Computed values

rhenium carbide (Re$_{2}$C) in P6$_{3}$/mmc by DFT (LDA) → density of states within about 0.4 eV of the Fermi level 0.265 states/eV per atom
Be2 C1 Ca1 S1 in P3m1 by DFT-PBE → bulk modulus 93 GPa
Ru2PtNi in P4mm by DFT-PBE → lattice constant a 2.697 Å, lattice constant c 7.464 Å, density 13.95 g/cm³, mean distance to the nearest neighbour 2.629 Å, shortest distance between two atoms 2.611 Å
D03 Mg$_{3}$La by DFT-r2SCAN → density of states within about 0.2 eV of the Fermi level 0.422 states/eV per atom, mean Fermi velocity 6.517 10⁵ m/s
NiCuAl intermetallic in P3m1, (11$\bar{2}$0) slab, 5.3 Å thick by PET-OMat-S (machine-learned potential) → surface energy 1.57 J/m²
FeCo$_{2}$ intermetallic in P$\bar{3}$m1, (0001) slab, 18.2 Å thick by DFT-PBE → density of states within about 0.2 eV of the Fermi level 1.139 states/eV per atom, spin polarisation near the Fermi level -67.73 %, largest spin moment on one atom 2.447 μB
Sn2Si3Ge5 in Cm by WC (remark: doubtful: it includes the strain energy of another functional's geometry) → energy of formation 0.05 eV per atom
rock-salt ZnO (001) surface, 10.7 Å thick by HSE06@PBE → ionization potential 6.50 eV [experimental value: ZnO (P63mc): ionisation energy 8 eV (approximate)]
AuSn$_{3}$ intermetallic in P4/mmm, (110) slab, 8.4 Å thick by DFT-PBEsol → mean distance to the nearest neighbour 2.806 Å, distance between the film's outermost nuclei 6.421 Å, shortest distance between two atoms 2.715 Å
rutile TiO$_{2}$ (100) surface, 9.3 Å thick by DFT (LDA) → electron affinity 5.67 eV [experimental value: TiO2 (rutile, P42/mnm): electron affinity 4 eV (single crystal, derived from Au barrier height, assuming effective mass 9 m0, Au Schottky barrier)]
C1 Si5 in P$\bar{6}$m2, neutral missing Si atom (site 4 of 5), Si-rich limit, 36-atom supercell by rev-vdW-DF2 (remark: doubtful: it includes the strain energy of another functional's geometry) → defect formation energy 1.63 eV
In2Ga2TeSe3, sheet by DFT (LDA) → calculated band gap 1.44 eV
dyscrasite (Ag$_{3}$Sb) in Pmm2 by DFT-r2SCAN → lattice constant a 3.284 Å, lattice constant b 4.692 Å, lattice constant c 5.120 Å [experimental value: a = 3.008, b = 4.828, c = 5.214 Å (on the paper's own axes)]
Cu$_{2}$Zn intermetallic in I4/mmm, (100) slab, 6.6 Å thick by DFT-PBEsol → mean distance to the nearest neighbour 2.469 Å, distance between the film's outermost nuclei 5.399 Å, shortest distance between two atoms 2.439 Å
LaIn$_{3}$ intermetallic in Pm$\bar{3}$m, Y-for-La substitution, 1/8 substitution by DFT-PBE → density of states within about 0.4 eV of the Fermi level 0.453 states/eV per atom
4H hexagonal Ag (0001) surface, 7.3 Å thick by DFT-PBE → work function 4.46 eV [experimental value: Ag (Fm-3m): work function 4.7 eV (photoelectric)]
L10 AuCu (110) surface, 6.1 Å thick by WC (remark: doubtful: it includes the strain energy of another functional's geometry) → surface energy 1.39 J/m²
ordered GaP$_{0.8}$As$_{0.2}$ in I$\bar{4}$, Sb-for-As substitution, 1/4 substitution by SevenNet-0 (machine-learned potential) → substitution energy 0.65 eV
ZrPtS2Se2 in Pm, sheet, 2 layers by optB88-vdW (remark: doubtful) → ionization potential 5.19 eV
ordered Na$_{0.25}$Li$_{0.75}$VO$_{3}$ in C2 by DFT-PBEsol → volume 13.0 Å³ per atom
B1 BaO by MACE-MPA-0 (machine-learned potential) → longitudinal speed of sound in a polycrystal 4.335 km/s, transverse speed of sound in a polycrystal 2.424 km/s, elastic Debye temperature 287.4 K [experimental value: longitudinal speed of sound 4.523 km/s (rock salt, 298 K, adiabatic, Hill average of single-crystal constants, ultrasonic pulse), transverse speed of sound 2.473 km/s (rock salt, 280 K, adiabatic, Hill average of single-crystal constants, ultrasonic pulse), Debye temperature 291.6 K (rock salt, 298 K, from elastic constants, Hill average of single-crystal constants)]
ordered GeS$_{0.5}$Se$_{0.5}$ in Pmc2$_{1}$, nanosheet, N = 4 layers by HSE06@PBE → calculated band gap 1.25 eV [experimental value: bulk GeS0.5Se0.5 (alloy, Pnma): band gap 1.38 eV (polarised absorption and photoreflectance)]
AlGa5Se3S3, sheet by DFT-PBE (remark: doubtful) → electron affinity 4.10 eV
hexagonal WSi$_{2}$ (0001) surface in P6$_{4}$22, 11.1 Å thick by DFT-r2SCAN (remark: doubtful: it includes the strain energy of another functional's geometry) → surface energy 2.02 J/m²